HSE06 predicts that neutral Cu at an interstitial site in monoclinic ordered In$_{0.5}$Ga$_{0.5}$N (space group Cc) (32 atoms/cell) has a calculated largest gap near E$_{F}$ of 1.356 eV and a calculated occupied-unoccupied gap of 0.000 eV. As measured, In0.5Ga0.5N (alloy, wurtzite, P63mc) has a band gap of 1.75 eV (film, 295 K, optical absorption).

r2SCAN gives a Bi dopant on a Ti site in tetragonal Ti$_{2}$GeO$_{6}$ (space group P4$_{2}$/mnm) (site fraction 1/8) a lattice constant a of 4.574 Å, a c of 8.954 Å, an avg. dopant–NN distance (6 neighbors) of 2.159 Å and a lattice volume change on a per-atom basis of 3.465 %.

PBEsol predicts that the (101) surface of CoGe2 (space group I4/mcm) (5.6 Å film) has a work function Φ of 4.65 eV.

r2SCAN gives the (110) surface plane of tetragonal Mg$_{3}$RhCu$_{2}$ (space group P4/mmm) (film 11.1 angstroms in thickness) a surface energy per unit area of 1.33 J/m2.

r2SCAN+SOC predicts that the (10-10) surface of RhAl6Ge2 (space group P-62m) (5.8 Å film) has a near-Fermi-level density of states (DOS, window half-width ≈ 0.2 eV) of 0.349 states/eV per atom.

HSE06 gives neutral H at an interstitial site in rhombohedral Sc$_{6}$NbO$_{12}$ (space group R-3) (38-atom supercell, referenced to the pure elements) (remark: doubtful: it includes the strain energy of another functional's geometry) an E$_{f}$ of -3.02 eV.

r2SCAN predicts that Ce substituting for Nb in palmierite-type Ba3Nb2O8 (space group R-3m) (1 in 4) has a total spin magnetic moment of the cell of 1 μ_B and a largest local magnetic moment (spin contribution) of 0.236 μ_B.

MACE-MPA-0 (machine-learned potential) predicts that a neutral Ca self-interstitial in trigonal CaLaAl$_{2}$Si$_{2}$ (space group P-3m1) (24-atom supercell, referenced to the pure elements) has an E$_{f}$ of 2.41 eV.

PET-OMat-S (machine-learned potential) predicts that hexagonal TaCo$_{6}$Ge$_{6}$ (space group P6/mmm) has a minimum optical phonon frequency ω$_{min}$ at the Γ point (imaginary modes negative) of -99.96 cm^-1.

PBEsol predicts that the (100) surface plane of orthorhombic MgNiIn (space group Pnma) (film 4.3 angstroms in thickness) has a work function Φ of 3.62 eV.

r2SCAN predicts that I substituting for Se in Cd5Se2Te3 (space group Cm) (1 in 6) has a lattice constant a of 7.907 Å, a lattice constant b of 22.87 Å, a c of 4.579 Å, an avg. dopant–NN distance (4 neighbors) of 3.094 Å and a lattice volume change on a per-atom basis of 3.506 %.

PBEsol gives the (100) surface plane of orthorhombic CdHg$_{4}$Se$_{3}$Te$_{2}$ (space group Imm2) (film 6.7 angstroms in thickness) a surface energy per unit area of 0.23 J/m2.

r2SCAN predicts that a neutral Ni vacancy (next to 5 Ge, 4 Ni and 4 Pd) in Pd3Ni5Ge4 (space group Pm) (24-atom cell) has an average nearest-neighbor outward relaxation at the defect site of -0.031 Å and a largest displacement of a host atom of 0.160 Å.

r2SCAN+rVV10 gives the (10-11) surface plane of rhombohedral Ru$_{2}$Co$_{5}$ (space group R-3m) (film 11.0 angstroms in thickness) a near-Fermi-level density of states (DOS, window half-width ≈ 0.2 eV) of 0.933 states/eV per atom, a spin polarisation near the Fermi level of -38.65 % and a largest local magnetic moment (spin contribution) of 2.128 μ_B.

r2SCAN gives the (010) surface of Hf2CoSi2 (space group C2/m) (5.8 Å film) a surface energy per unit area of 2.66 J/m2.

HISS predicts that the (001) surface plane of monoclinic ScGaO$_{3}$ (space group C2/c) (film 10.6 angstroms in thickness) has a CBM depth below vacuum of 2.42 eV.

HSE12 predicts that a neutral vacant Ag site (next to 7 Ag, 2 Au and 2 Sn) in trigonal Au$_{3}$Ag$_{7}$Sn (space group P3m1) (33 atoms/cell) has a near-Fermi-level density of states (DOS, window half-width ≈ 0.4 eV) of 0.226 states/eV per atom.

PBEsol predicts that the (010) surface of Sr3Au2Ga4 (space group C2/m) (9.0 Å film) has a near-Fermi-level density of states (DOS, window half-width ≈ 0.2 eV) of 0.669 states/eV per atom.

AM05 predicts that trigonal PbCo$_{2}$F$_{6}$ (space group P-31m) has a calculated largest gap near E$_{F}$ of 0.909 eV and a calculated occupied-unoccupied gap of 0.000 eV.

HSE06 gives the (100) surface of Zn5S2Te3 (space group I-4m2) (8.2 Å film) a calculated direct band gap of 2.380 eV.

r2SCAN+SOC predicts that the (110) surface plane of tetragonal La$_{3}$RhSe$_{2}$ (space group I4/mmm) (film 12.1 angstroms in thickness) has a work function Φ of 2.65 eV.

SOGGA gives the (100) surface plane of tetragonal SrMg$_{2}$PtIn (space group I4mm) (film 13.1 angstroms in thickness) a work function Φ of 3.30 eV.

r2SCAN gives the (101) surface plane of tetragonal rubidium calcium trichloride (space group P4/mbm) (film 4.4 angstroms in thickness) an ionisation energy of 7.19 eV.

MGGAC gives the (10-11) surface plane of rhombohedral Ca$_{4}$Se$_{3}$ (space group R-3m) (film 10.6 angstroms in thickness) (remark: doubtful) a near-Fermi-level density of states (DOS, window half-width ≈ 0.2 eV) of 0.209 states/eV per atom.